Calculations on tetragonal ordered In₀.₅Ga₀.₅Se (P4/nbm, no. 125) with AM05 (remark: doubtful: it includes the strain energy of another functional's geometry) yield an enthalpy of formation of -0.44 eV/atom. With optB88-vdW, we obtain for a Cr substitutional on Sn (CrSn) in pyrite-type tin dioxide (1-in-8 replacement) a calculated HOMO-LUMO energy gap ΔEHL of 0.000 eV. Calculations on rhombohedral B₄N₂AsP(11-20) surface (R3m, no. 160) (4.5 Å thick) with DFT (PBE) yield a vacuum work function of 5.27 eV. Calculations on L10 CoNi(110) surface (P4/mmm, no. 123) (5.1 Å thick) with DFT (r2SCAN) yield a vacuum work function of 4.63 eV. Calculations on rock-salt indium nitride(110) surface (Fm-3m, no. 225) (4.9 Å thick) with DFT (PBEsol) yield a vacuum work function of 4.68 eV. Calculations on Bi substituting for Se in Sn2S3Se (Pmc21) (1 in 4) with DFT-LDA (remark: doubtful: it includes the strain energy of another functional's geometry) yield a ΔE_sub of 1.36 eV. With DFT (r2SCAN), we obtain for a N substitutional on C (NC) in hexagonal Si₂CGe (P6₃mc, no. 186) (1-in-8 replacement) (remark: doubtful: it includes the strain energy of another functional's geometry) a ΔE_sub of 0.11 eV. Calculations on O substituting for F (site 2 of 4) in Mg3NiF8 (P2/m) (6.25% O) with DFT (PBEsol) yield a calculated maximum bandgap in the neighbourhood of the Fermi energy of 2.531 eV and a calculated HOMO-LUMO energy gap ΔEHL of 0.039 eV. Calculations on the (11-20) surface of Sr2N (R-3m) (9.5 Å film) with DFT (PBEsol) yield an E_surf of 0.64 J/m². Calculations on rock-salt hafnium nitride (Fm-3m, no. 225) with DFT (PBEsol) yield a density of states within about 0.4 eV of the Fermi energy of 0.298 states/eV per atom. Calculations on tetragonal ordered Sn₂.₅Ge₀.₅C₂ (I-4, no. 82) with PET-OMat-S+D3(BJ) (machine-learned potential) yield a Hill shear modulus of 67.14 GPa, a Young's modulus (Voigt–Reuss–Hill average) of 164.8 GPa, a second-order elastic constant C11 of 175.7 GPa, a second-order elastic constant C12 of 54.97 GPa, a second-order elastic constant C13 of 71.31 GPa and a second-order elastic constant C33 of 160.5 GPa. With DFT (PBE), we obtain for beta-Nb2N (P-31m) a length of lattice vector a of 5.312 Å and a unit-cell edge length c of 4.998 Å. As measured, it has a = 5.267, c = 4.987 Å. Calculations on monoclinic ordered Ga₀.₅Al₀.₅Sb (Cm, no. 8) with DFT-LDA (remark: doubtful: it includes the strain energy of another functional's geometry) yield an enthalpy of formation of -0.13 eV/atom. With DFT (r2SCAN), we obtain for monoclinic PdNiSi₂(001) surface (P2₁/m, no. 11) (5.9 Å thick) a density of states within about 0.2 eV of the Fermi energy of 0.500 states/eV per atom. With HSE06@PBE, we obtain for orthorhombic Ga₃P₂As(010) surface (Imm2, no. 44) (11.8 Å thick) an E_vac − E_VBM of 5.53 eV. Calculations on a sheet of rhombohedral GeSb₂Se₂Te₂ (R3m, no. 160) (1L) with hybrid DFT (HSE06) (remark: doubtful: the step to a band edge, which was taken from another method's bands, may not hold here) yield an E_vac − E_VBM of 5.92 eV. Calculations on a sheet of orthorhombic zirconium diiodide (Pmn2₁, no. 31) (1L) with DFT-LDA yield a conduction band minimum below the vacuum level of 3.69 eV. With DFT-LDA, we obtain for cubic ruthenium aluminide(001) surface (P2₁3, no. 198) (4.8 Å thick) a mean nearest-neighbor separation of 2.446 Å, a height difference between the highest and lowest nuclei in the film of 3.220 Å and a minimum nearest-neighbour distance of 2.446 Å. With PET-MAD-S 1.6 (machine-learned potential), we obtain for trigonal AlCu₂InO₄(11-20) surface (P-3m1, no. 164) (4.7 Å thick) an E_surf of 1.15 J/m². With PBE+D2, we obtain for InAlS3 (R32) a calculated bandgap of 1.56 eV. With MACE-MPA-0 (machine-learned potential), we obtain for tetragonal PdNiGe(100) surface (P4/nmm, no. 129) (3.6 Å thick) an E_surf of 1.37 J/m². Calculations on orthorhombic NiAl₂(001) surface (Immm, no. 71) (16.0 Å thick) with DFT (PBE) yield an E_surf of 1.59 J/m². With DFT (PBEsol), we obtain for BaNiS2 (P4/nmm) (remark: doubtful) a density of states within about 0.2 eV of the Fermi energy of 0.496 states/eV per atom. With DFT (PBE), we obtain for a Pb substitutional on In (PbIn) in monoclinic K₂NaInP₂ (C2/c, no. 15) (1-in-4 replacement) a ΔE_sub of 1.13 eV.